Computed values

r²SCAN+rVV10 gives the (100) surface plane of ClI<sub>2</sub>La (P2<sub>1</sub>/m) an ionisation energy of 6.9 eV. r²SCAN+rVV10 gives GaSeI (Pca21) a bulk modulus B<sub>0</sub> of 16 GPa. r²SCAN+rVV10 predicts that the (101) surface plane of Ga<sub>4</sub>Rh<sub>3</sub> (P4/mmm) has a workfunction of 4.7 eV. As measured, HgS (F-43m) has a volume of 25.05 Å³/atom (diffraction). DFT-r2SCAN gives HgS (Pm-3n) a volume per atom of 32 Å^3/atom. DFT-r2SCAN predicts that CNTi<sub>3</sub> (P3m1) has a shear modulus μ of 64 GPa and a Young's modulus of elasticity of 172 GPa. the study of a defect in HSE06 (with r²SCAN's lattice and size correction) predicts that interstitial H (H<sub>i</sub>) in LaOSe (Cmce) has a HSE06 donor ionization energy of 0.77 eV, a defect acceptor charge transition level (CTL) relative to E<sub>V</sub> from the HSE06 hybrid functional of 0.64 eV, a HSE06-calculated depth ΔE of the deepest defect level from the closer of E<sub>c</sub> and E<sub>v</sub> of 0.64 eV and a HSE06 ΔE<sub>form</sub>(H_i, q = +1) at the top of the valence band with the chemical potential taken from H<sub>2</sub> gas of 1.25 eV. DFT-r2SCAN predicts that RaHfSe3 (Pnma) has a formation energy from the elements of -1.9 eV atom⁻¹. PET-OMat, by classical dynamics gives Sn<sub>27</sub>Sr<sub>53</sub> (F-43m) (element: Sr, temperature: 1000, vacancies: 0) a log₁₀ D<sub>tr</sub> of Sr in the defect-free crystal at 1000 K (uMLIP-MD, value or upper bound) of -6.39 cm²/s and an E<sub>a</sub> for Sr diffusion (perfect crystal, uMLIP-MD) of 0.95 eV. In the lab, K2O5Si2 (Cc) shows a volume of 15.15 Å³/atom (150 K, diffraction). DFT-r2SCAN gives K<sub>2</sub>O<sub>5</sub>Si<sub>2</sub> (I4/m) a volume per atom of 17 Å^3/atom. DFT-r2SCAN predicts that MoN<sub>8</sub>Ti<sub>7</sub> (Amm2) has a theoretical density of 5.90 g cm⁻³, an energy above the lowest-energy combination of other phases of 27 meV atom⁻¹, a cohesive energy per atom of 6.54 eV atom⁻¹ and a density of states at the Fermi energy of 0.32 per eV per atom. DFT-r2SCAN predicts that LuPdSc (P-62m) has a theoretical density of 8.22 g cm⁻³, an energy above the lowest-energy combination of other phases of 27 meV atom⁻¹, a cohesive energy per atom of 4.80 eV atom⁻¹ and a density of states at the Fermi energy of 1.13 per eV per atom. DFT-r2SCAN gives CGeTh<sub>2</sub> (R-3m) a volume per atom of 23 Å^3/atom.